HSE06@PBE predicts that LaYO3 (P-3m1) (+1.2% biaxial strain in the (0001) plane) has a calculated min. direct gap of 5.770 eV. HSEsol predicts that cubic perovskite AgTaO$_3$ (biaxially strained by +1.5% in the (001) plane) has a calculated min. direct gap of 3.454 eV. GW (G0W0 from PBE) predicts that CaCd$_2$As$_2$ (P$\bar{3}$m1, trigonal) has a calculated min. direct gap of 0.607 eV. r²SCAN gives CO$_2$ (C2/c, monoclinic) a calculated min. direct gap of 6.260 eV. PBE0 gives ordered Hf$_{0.25}$Zr$_{0.25}$Ti$_{0.5}$S$_2$ (C222, orthorhombic) a calculated min. direct gap of 1.187 eV. WC gives K5CuSb2 (R-3m) a calculated min. direct gap of 1.026 eV. PBE0@PBE predicts that α-cristobalite SiO2 (P41212) (+2.4% uniaxial strain along [100]) has a calculated min. direct gap of 8.106 eV. Experiment gives unstrained SiO2 (P42/mnm) an optical gap of 8.75 eV (single crystal, 290 K, optical absorption threshold). HSE06@PBE gives ordered MoS$_{1.5}$Se$_{0.5}$ (Pm, monoclinic) a calculated min. direct gap of 1.913 eV. HSE06@PBE predicts that cotunnite HfO$_2$ (Pnma, orthorhombic) (under biaxial strain of +2% in the (010) plane, other dimensions fixed) has a calculated min. direct gap of 4.991 eV. Experimentally, unstrained HfO2 (monoclinic, P21/c) has a smallest direct gap of 5.61 eV (powder, 300 K, diffuse reflectance). HSEsol gives anatase TiO$_2$ a calculated min. direct gap of 3.953 eV. Measurements on it find a smallest direct gap of 3.98 eV (anatase, experiment quoted from earlier work). GGA-PBEsol gives Y2TaNbO8 (C2) (+2.4% uniaxial strain along [100]) a calculated min. direct gap of 3.902 eV. GGA-PBE gives tetragonal PbTiO$_3$ (uniaxial strain ε = +1.2% along [001]) a calculated min. direct gap of 2.869 eV. HSE06@PBE gives ordered Sn$_{0.25}$Ge$_{0.25}$Si$_{0.5}$O$_2$ (Cmm2, orthorhombic) (uniaxial strain ε = +3.6% along [100]) a calculated min. direct gap of 4.134 eV. HSE06@PBE gives CdMgS2 (P3m1) a calculated min. direct gap of 2.963 eV. LDA gives SiGe (Cm) (-3% uniaxial strain along [100]) (remark: doubtful: the gap is so narrow that the bands may be crossed or inverted) a calculated min. direct gap of 0.226 eV. PBE+D3 predicts that ordered Cd$_{0.5}$Zn$_{0.5}$Te (P3m1, trigonal) has a calculated min. direct gap of 0.669 eV. HSE06@PBE gives wurtzite MgTe (under biaxial strain of -4.5% in the (0001) plane, other dimensions fixed) a calculated min. direct gap of 3.566 eV. In the lab, unstrained MgTe (β, wurtzite, P63mc) shows a band gap of 3.49 eV (direct). HSE predicts that ordered GaTe$_{0.5}$Se$_{0.5}$ (P$\bar{6}$m2, hexagonal) (uniaxial [11$\bar{2}$0] strain of +2%, laterally clamped) has a calculated min. direct gap of 0.706 eV. When GaTe0.5Se0.5 (alloy, monoclinic, C2/m) is measured, the band gap is 1.8 eV (nanostructure, photoluminescence). GW (G0W0 from PBE) gives GeSi$_5$C$_6$ (P31m, trigonal) (under biaxial strain of +1% in the (10$\bar{1}$0) plane, other dimensions fixed) a calculated min. direct gap of 3.115 eV. PBEsol+D3 predicts that KLaTe2 (R-3m) has a calculated min. direct gap of 2.109 eV. HSE06@PBE predicts that Zr$_2$IrAuSn$_2$ (R3m, rhombohedral) has a calculated min. direct gap of 1.943 eV. LAK predicts that ZnSe (P6$_3$mc, hexagonal) (cell parameters taken from ZnS) has a calculated min. direct gap of 3.003 eV. In the lab, unstrained ZnSe (F-43m) shows a band gap of 2.6 eV (300 K). GGA-PBEsol gives ordered Sn$_{0.5}$Ge$_{0.5}$Si$_2$N$_4$ (Pm, monoclinic) a calculated min. direct gap of 2.904 eV. PBE0@PBE predicts that ilmenite MgSnO$_3$ has a calculated min. direct gap of 5.293 eV. GW (G0W0 from PBE) gives Tl3VSe4 (I-43m) a calculated min. direct gap of 2.536 eV. HSE predicts that ScSbSeTe2 (Cm) has a calculated min. direct gap of 0.784 eV. HSE gives ZrGeO$_4$ (Cmmm, orthorhombic) a calculated min. direct gap of 3.117 eV. GW (G0W0 from PBEsol) predicts that ZrS$_2$ (P4$_2$/nmc, tetragonal) has a calculated min. direct gap of 1.605 eV. HSE predicts that SrTi$_2$SnO$_6$ (R32, rhombohedral) has a calculated min. direct gap of 2.341 eV. HSE gives a two-dimensional structure of GeSb$_2$SeTe$_3$ (strained +1.2% along both in-plane axes) a calculated min. direct gap of 0.674 eV. LDA predicts that ordered In$_{0.5}$Ga$_{0.5}$Se (P$\bar{6}$m2, hexagonal) (cell parameters taken from InGaS$_2$) has a calculated min. direct gap of 0.693 eV. HSE06@PBE gives ordered W$_{0.5}$Mo$_{0.5}$O$_3$ (P2$_1$, monoclinic) (uniaxial strain ε = +1.5% along [100]) (remark: doubtful: the cells may differ in a second way, such as a distortion that only some of them made, so their differences needn't come from the stated change) a calculated min. direct gap of 3.030 eV.